Calculated properties

## rhombohedral MgSnCS (R3m, no. 160), (11$\bar{2}$0) face, 3.8 Å thick film
HSE06 results
calculated bandgap energy: 1.6 eV

## rhombohedral Al$_{2}$PAs (R3m, no. 160)
HSE06 results
calculated bandgap energy: 2.1 eV

## rhombohedral CdHgSTe (R3m, no. 160)
HSE06+D3(BJ)-ATM results
calculated bandgap energy: 0.0 eV

## In3Sb3SeS8 (Cm)
PBE+D3(BJ) results
calculated bandgap energy: 0.5 eV

## alpha-cristobalite GeO$_{2}$, (100) face, 10.0 Å thick film
PBEsol+D3(BJ) results
calculated bandgap energy: 3.2 eV
measured: bulk GeO2 (rutile, P42/mnm): band gap 4.68 eV

## Mg$_{3}$Br$_{5}$Cl, isolated sheet
HSE06 results
calculated bandgap energy: 6.2 eV

## cubic CdO (Fm$\bar{3}$m, no. 225), (110) face, 5.0 Å thick film
PBEsol+SOC results
calculated bandgap energy: 0.0 eV
measured: bulk CdO (Fm-3m): optical gap 2.1 eV (mostly optical gaps, may exceed electronic gap)

## InAlSb2 (R3m), (11-20) surface, 9.0 Å film
HSE06@PBE results
calculated bandgap energy: 1.3 eV

## Sc4In2AlGaN8 (Fmm2)
vdW-DF-cx results
calculated bandgap energy: 1.4 eV

## AlGaTeSe, isolated sheet
PBE results
calculated bandgap energy: 1.7 eV

## InAlB2Sb4 (Cm), (010) surface, 8.1 Å film
r2SCAN results
calculated bandgap energy: 0.5 eV

## orthorhombic GaTeCl (Pnnm, no. 58), isolated sheet, 2-layer
HSE06+D3(BJ)-ATM results
calculated bandgap energy: 3.2 eV

## monoclinic Sc$_{3}$In$_{2}$N$_{5}$ (C2/m, no. 12)
PBEsol results
calculated bandgap energy: 1.3 eV

## rhombohedral CsRbF$_{2}$ (R$\bar{3}$m, no. 166), (11$\bar{2}$0) face, 8.4 Å thick film
HSE06@PBE results
calculated bandgap energy: 6.2 eV

## rhombohedral Sb$_{2}$Te$_{3}$ (R$\bar{3}$m, no. 166), isolated sheet, layer number N = 1
PBE results
calculated bandgap energy: 0.8 eV
measured: bulk Sb2Te3 (rhombohedral, R-3m): band gap 0.3 eV

## rhombohedral Sn$_{3}$Se$_{5}$S (R3, no. 146), isolated sheet, layer number N = 1
LDA results
calculated bandgap energy: 0.7 eV
measured: bulk Sn3Se5S (alloy, P-3m1): optical gap 1.41 eV (300 K, piezoreflectance)

## rhombohedral CoNiSi$_{2}$As$_{2}$ (R3m, no. 160), (11$\bar{2}$0) face, 8.2 Å thick film
PBE results
calculated bandgap energy: 0.0 eV

## rhombohedral InAlO$_{3}$ (R3c, no. 161)
HSE03 results
calculated bandgap energy: 3.6 eV

## zinc-blende GaSb, (110) face, 12.8 Å thick film
LDA results
calculated bandgap energy: 0.3 eV
measured: bulk GaSb (zincblende, F-43m): band gap 0.73 eV (300 K)

## HfTa2C3 (I4/mmm)
PBEsol results
calculated bandgap energy: 0.0 eV

## alpha-GeSe (Pnma, no. 62), isolated sheet, 2-layer
HSE06@PBE results
calculated bandgap energy: 1.4 eV
measured: GeSe (Pnma): band gap 1.26 eV (nanostructure, 4 layers, diffuse reflectance)

## beta-InSe (P63/mmc)
HSE06@PBE results
calculated bandgap energy: 1.0 eV
measured: band gap 1.34 eV (12 K, photoluminescence)

## monoclinic ZrHfO$_{4}$ (Pc, no. 7)
LDA results
calculated bandgap energy: 3.7 eV

## Sc4MgZnS8 (F-43m)
PBEsol results
calculated bandgap energy: 0.9 eV